Simulation summary

crystal & symmetry & method & volume [Å³ per atom] & observed \\
\hline
Al$_{2}$ScGaO$_{6}$ & R3 & PBEsol & 9.5 & - \\
AlGa$_{4}$P$_{4}$As & R3m & SevenNet-l3i5 (machine-learned potential) & 21.3 & - \\
Ta2BP & R-3m & PBEsol & 13.9 & - \\
Sb$_{2}$RuFeO$_{6}$ & R3 & MACE-MPA-0 (machine-learned potential) & 13.5 & - \\
Sc$_{2}$ZrN$_{3}$ & Immm & PBEsol & 11.4 & - \\
pyrite-type palladium diselenide & - & PBE & 20.5 & PdSe2 (Pbca): volume 21.20 Å³/atom (diffraction) \\
CaCu5-type lanthanum pentanickel & - & PBEsol & 13.8 & volume 14.42 Å³/atom (diffraction) \\
Ti2NbN3 & Immm & MACE-MPA-0 (machine-learned potential) & 10.0 & - \\
H4PF & P63mc & SevenNet-l3i5+D3(BJ) (machine-learned potential) & 19.6 & - \\
Li3AgBe4P4 & I4mm & PET-OMat-S (machine-learned potential) & 13.4 & - \\
Cd$_{4}$ZnSe$_{5}$ & Cm & LDA & 25.8 & - \\
bcc bismuth & - & PBEsol & 30.0 & Bi (R-3m): volume 34.99 Å³/atom (4 K, diffraction) \\
PbCdO$_{2}$ & P4mm & rev-vdW-DF2 & 17.8 & - \\
GaCuSTe & R3m & PET-OMAD-S+D3(BJ) (machine-learned potential) & 21.3 & - \\
Mg$_{8}$Ca$_{3}$Sr & P3m1 & PBEsol & 28.3 & - \\
SnTiS$_{4}$ & Imma & PBEsol & 21.1 & - \\
CuNa$_{2}$F$_{4}$ & P2$_{1}$/c & MACE-MPA-0 (machine-learned potential) & 13.1 & volume 12.26 Å³/atom (diffraction) \\
HfSn2SiO8 & C2 & PBE & 22.1 & - \\
HgCdS$_{2}$ & Cm & rev-vdW-DF2 & 26.4 & - \\
W$_{2}$NbTa$_{3}$C$_{6}$ & P$\bar{6}$2m & r2SCAN & 11.2 & - \\
InGaAl4N6 & Cm & PET-OMat-S (machine-learned potential) & 11.6 & - \\
paraguanajuatite (bismuth selenide) & - & SevenNet-l3i5+D3(BJ) (machine-learned potential) & 28.3 & volume 28.38 Å³/atom (diffraction) \\
CsAuI2Cl & I4/mmm & PBE & 41.5 & - \\
Hg$_{2}$Rb$_{3}$KO$_{4}$ & Amm2 & SevenNet-l3i5 (machine-learned potential) & 25.4 & - \\